Calculated properties

Compound & Space group & System & experimental value & Functional & Remark & Top optical phonon [cm-1] \\
\hline
tetragonal AlP & P4_2/mnm & +3% uniaxial deformation along [001] & - & DFT-PBEsol & without LO-TO splitting & 449 \\
NiCu3Ag2 & P-3m1 & -1% uniaxial strain along [0001] & - & DFT-PBEsol & without LO-TO splitting & 280 \\
tetragonal BaScPt2Zn & I-4m2 & - & - & DFT-PBEsol & without LO-TO splitting & 247 \\
orthorhombic FrNa4Br5 & Immm & - & - & DFT-r2SCAN & without LO-TO splitting & 185 \\
tetragonal AgNaCdSiS4 & I-4 & same cell size and shape as AgCuCdSiS4 & - & DFT-PBEsol & without LO-TO splitting & 546 \\
orthorhombic Rb2AuBi & Cmcm & - & - & DFT-r2SCAN & without LO-TO splitting & 147 \\
ilmenite-type ZnTiO3 & - & under biaxial strain of +2.4% in the (0001) plane, other dimensions fixed & - & r2SCAN+D3(BJ)-ATM & without LO-TO splitting & 669 \\
BaTa2S6 & P-31m & - & - & DFT-PBEsol & without LO-TO splitting & 394 \\
monoclinic In2AlSbAs2 & Cm & - & - & DFT-r2SCAN & without LO-TO splitting & 341 \\
rhombohedral SrCrF6 & R-3m & - & - & MACE-MPA-0 (machine-learned potential) & without LO-TO splitting & 565 \\
InTaO4 & Cmmm & +1% uniaxial strain along [100] & unstrained InTaO4 (P2/c): highest zone-centre phonon 829 cm⁻¹ (powder, Raman scattering) & DFT-PBEsol & without LO-TO splitting & 781 \\
orthorhombic TiRh5 & Cmmm & -2% uniaxial deformation along [001] & - & PET-MAD-S 1.6 (machine-learned potential) & without LO-TO splitting & 243 \\